DFT results

TiV (Cmmm, No. 65) by DFT-LDA (remark: without LO-TO splitting) => highest zone-center phonon 184 cm-1
alpha-quartz silica (P3<sub>2</sub>21, No. 154) by DFT (PBEsol) (remark: doubtful: the cell is unstable against strain in DFT) => bulk modulus 30 GPa [measured: bulk modulus 37 GPa (quartz, 298 K)]
CoAgMgSb (Pmn2<sub>1</sub>, No. 31) by DFT (PBEsol) => magnetic moment 0.00 μB/atom
Ni2AsBr (P-6m2), at 15 gigapascals by DFT (PBEsol) => lattice constant a 3.506 Å, lattice constant c 5.223 Å, density 8.129 g/cm³, mean distance to the nearest neighbour 2.381 Å, shortest distance from Ni to its first shell of neighbours 2.351 Å, longest distance from Ni to its first shell of neighbours 2.470 Å
Si4Ge3C (P-43m) by LAK (remark: doubtful) => density of states within about 0.2 eV of the Fermi level 0.013 states/eV per atom
ordered In<sub>0.6</sub>Ga<sub>0.4</sub>P<sub>0.4</sub>As<sub>0.6</sub> (R3m, No. 160), (0001) plane strained biaxially by -0.5% by SevenNet-0 (machine-learned potential) => volume 25.8 Å³/atom
ordered Ga<sub>0.5</sub>Al<sub>0.5</sub>N (P3m1, No. 156) by HSE06@PBE => calculated band gap 3.86 eV
LiAlHf2O6 (P4/mmm) by MACE-MPA-0 (machine-learned potential) => volume 13.5 Å³/atom
nickel oxide (P4<sub>2</sub>/mmc, No. 131), +2% axial strain in the [100] direction by r2SCAN meta-GGA => volume 9.8 Å³/atom [measured: unstrained NiO (Fm-3m): volume 9.08 Å³/atom (diffraction)]
InGa<sub>2</sub>P<sub>3</sub> (P3m1, No. 156), (11-20) plane strained biaxially by -1.2% by DFT (PBE) => lattice constant a 3.970 Å, lattice constant c 9.715 Å, density 4.306 g/cm³, mean distance to the nearest neighbour 2.391 Å, shortest distance from Ga to its first shell of neighbours 2.355 Å, longest distance from Ga to its first shell of neighbours 2.425 Å
ordered SnSe<sub>0.5</sub>Te<sub>0.5</sub> (P4/mmm, No. 123), (100) plane strained biaxially by +1.5% by DFT-LDA => energy relative to the unstrained cell 4.022 meV/atom, mean in-plane stress, positive in tension 1.506 GPa
BaSnZr<sub>2</sub>O<sub>6</sub> (Pmm2, No. 25), -3.6% equibiaxial strain in (010), other strain components zero by DFT (PBE) => electron effective mass 0.81 m_e
CuInCr<sub>2</sub>Se<sub>6</sub> (R3, No. 146) by DFT (PBE) => calculated band gap 0.00 eV
ordered Co<sub>2</sub>Si<sub>0.75</sub>Ge<sub>0.25</sub> (Pm, No. 6), spin-unpolarized by DFT (PBE) (remark: doubtful: it includes the strain energy of another functional's geometry) => energy relative to the ferromagnetic start 4.19 meV per Co atom
Cd<sub>3</sub>VRhO<sub>6</sub> (P-1, No. 2) by r2SCAN meta-GGA => largest spin moment on one atom 1.840 μB
TlBiS2 (R-3m), -3.6% uniaxial strain along [11-20] by DFT-LDA => volume 25.1 Å³/atom [measured: unstrained TlBiS2 (R-3m): volume 26.59 Å³/atom (295 K, diffraction)]